Simulation summary

[r2SCAN] K2Cd2OSe2 (space group C2/m), +3% biaxial strain in the (010) plane: cell volume per atom = 26.5 Å³ per atom
[MACE-MPA-0 (machine-learned potential)] 2H-ScCuO2: cell volume per atom = 13.1 Å³ per atom [experiment: volume = 12.79 Å³/atom (300 K, diffraction)]
[r²SCAN+SOC] rock-salt hafnium nitride (space group Fm-3m): cell volume per atom = 11.6 Å³ per atom [experiment: volume = 11.53 Å³/atom (diffraction)]
[r2SCAN] TlInCd2F4Cl2 (space group I4mm): cell volume per atom = 21.1 Å³ per atom
[PET-MAD-S 1.6 (machine-learned potential)] MgSe (space group R3m): cell volume per atom = 26.4 Å³ per atom
[MACE-MPA-0 (machine-learned potential)] IrNi (space group Pmmn): cell volume per atom = 12.9 Å³ per atom
[AM05] zinc-blende Si0.5Ge0.5: cell volume per atom = 21.7 Å³ per atom
[PBEsol] Au2S (space group Pn-3m), at 1 GPa: cell volume per atom = 23.6 Å³ per atom [experiment: Au2S (Pn-3m) at ambient pressure: volume = 21.09 Å³/atom (diffraction)]
[MACE-MPA-0 (machine-learned potential)] In2Se (indium(I) selenide) (space group P-3m1), -1% equibiaxial strain in (11-20): cell volume per atom = 28.2 Å³ per atom
[PET-OMAD-S (machine-learned potential)] Cs4Pt2S2TeSe (space group Cm), at 6 GPa: cell volume per atom = 26.7 Å³ per atom
[MACE-MPA-0 (machine-learned potential)] Mo3Al (space group Immm): cell volume per atom = 15.5 Å³ per atom
[r2SCAN] Ti3TaIn2C2 (space group P3m1): cell volume per atom = 15.1 Å³ per atom
[PET-MAD-S 1.6 (machine-learned potential)] NbTe (niobium monotelluride) (space group P6_3/mmc): cell volume per atom = 21.6 Å³ per atom
[vdW-DF3-opt2] Y2ZrZn (space group P4mm): cell volume per atom = 24.4 Å³ per atom
[LDA] 1T-hafnium disulfide (space group P-3m1): cell volume per atom = 20.7 Å³ per atom
[PET-OMAD-S (machine-learned potential)] Al5P4As (space group I-4m2): cell volume per atom = 20.9 Å³ per atom